Within SevenNet-0+D3(BJ) (machine-learned potential), Ga4PAsSb2 (Pmm2) (+1.5% uniaxial strain along [010], other dimensions held) (remark: without LO-TO splitting) is found to have a highest zone-center phonon of 304 cm-1.

Within r2SCAN, monoclinic Be2HgZnSe4 (Cm, No. 8) (remark: without LO-TO splitting) is found to have a highest zone-center phonon of 511 cm-1.

hexagonal Sc2PBi (P63/mmc, No. 194) (P = 1.5 GPa) was studied in r2SCAN (remark: without LO-TO splitting), where its highest zone-center phonon equals 309 cm-1.

Al3P2As (I-4m2) was studied in LDA (remark: without LO-TO splitting), where its highest zone-center phonon equals 446 cm-1.

Within rev-vdW-DF2, rhombohedral InBiTe2 (R-3m, No. 166) (remark: without LO-TO splitting) is found to have a highest zone-center phonon of 105 cm-1.

Rb2Cu2SSe (Amm2) was studied in PBEsol (remark: without LO-TO splitting), where its highest zone-center phonon equals 413 cm-1.

Within PBEsol, double perovskite LiLa2NbO6 (ε_biax = +1% in the (001) plane) (remark: without LO-TO splitting) is found to have a highest zone-center phonon of 700 cm-1.

When WSSe (P3m1) is measured, the highest zone-centre phonon is 422 cm⁻¹ (film, 1 layer, 10 K, Raman). Within rVV10, WSSe (C2/m) (remark: without LO-TO splitting) is found to have a highest zone-center phonon of 347 cm-1.

Au2AgZn (Fm-3m) (at 16 GPa) was studied in optB88-vdW (remark: without LO-TO splitting), where its highest zone-center phonon equals 183 cm-1.

tetragonal CaPb2SnTe4 (P4/mmm, No. 123) (ε_biax = -2.4% in the (001) plane) was studied in PBEsol (remark: without LO-TO splitting), where its highest zone-center phonon equals 180 cm-1.

Within MACE-MPA-0 (machine-learned potential), PbB2GeO6 (R-3) (remark: without LO-TO splitting) is found to have a highest zone-center phonon of 1163 cm-1.

Within SevenNet-0 (machine-learned potential), Pd2Co5NiGe4 (Fmm2) (remark: without LO-TO splitting) is found to have a highest zone-center phonon of 325 cm-1.

tetragonal AgNi2AlO4 (I-42m, No. 121) (ε_biax = +2.4% in the (110) plane) was studied in BEEF-vdW (remark: doubtful: the cells may differ in a second way, such as a distortion that only some of them made, so their differences needn't come from the stated change; without LO-TO splitting), where its highest zone-center phonon equals 673 cm-1.

LiCu2Si (Fm-3m) (at 5 GPa) was studied in PBEsol (remark: without LO-TO splitting), where its highest zone-center phonon equals 471 cm-1.

Within r2SCAN, rhombohedral HgCd4Se2Te3 (R3m, No. 160) (in the HgZn4Se2Te3 lattice) (remark: without LO-TO splitting) is found to have a highest zone-center phonon of 224 cm-1.

Within HSE06, rhombohedral Al4GaN5 (R-3m, No. 166) (remark: without LO-TO splitting) is found to have a highest zone-center phonon of 868 cm-1.

tetragonal Ta3W2Ti (P4/mmm, No. 123) was studied in PBEsol (remark: without LO-TO splitting), where its highest zone-center phonon equals 226 cm-1.

NbO (Pm-3m) (+2% biaxial strain in the (110) plane) was studied in HSE06 (remark: without LO-TO splitting), where its highest zone-center phonon equals 492 cm-1.

Within PBEsol, cubic cobalt antimony sulfide (CoSbS) (P213, No. 198) (remark: without LO-TO splitting) is found to have a highest zone-center phonon of 350 cm-1.

rhombohedral Sc3Al2N5 (R-3m, No. 166) was studied in PBEsol (remark: without LO-TO splitting), where its highest zone-center phonon equals 733 cm-1.

Within HSE06+D3(BJ), monoclinic C2H3AgClN (P21/m, No. 11) (P = 1.5 GPa) (remark: without LO-TO splitting) is found to have a highest zone-center phonon of 3157 cm-1.

Within PET-OMAD-S (machine-learned potential), hexagonal TaAu2 (P6/mmm, No. 191) (remark: without LO-TO splitting) is found to have a highest zone-center phonon of 185 cm-1.

Within r2SCAN, hexagonal InGa2Sb3 (P63mc, No. 186) (remark: without LO-TO splitting) is found to have a highest zone-center phonon of 215 cm-1.

Experimentally, BaO2 (I4/mmm) has a highest zone-centre phonon of 843 cm⁻¹ (powder, Raman). Within LDA, tetragonal barium peroxide (I4/mmm, No. 139) (remark: without LO-TO splitting) is found to have a highest zone-center phonon of 939 cm-1.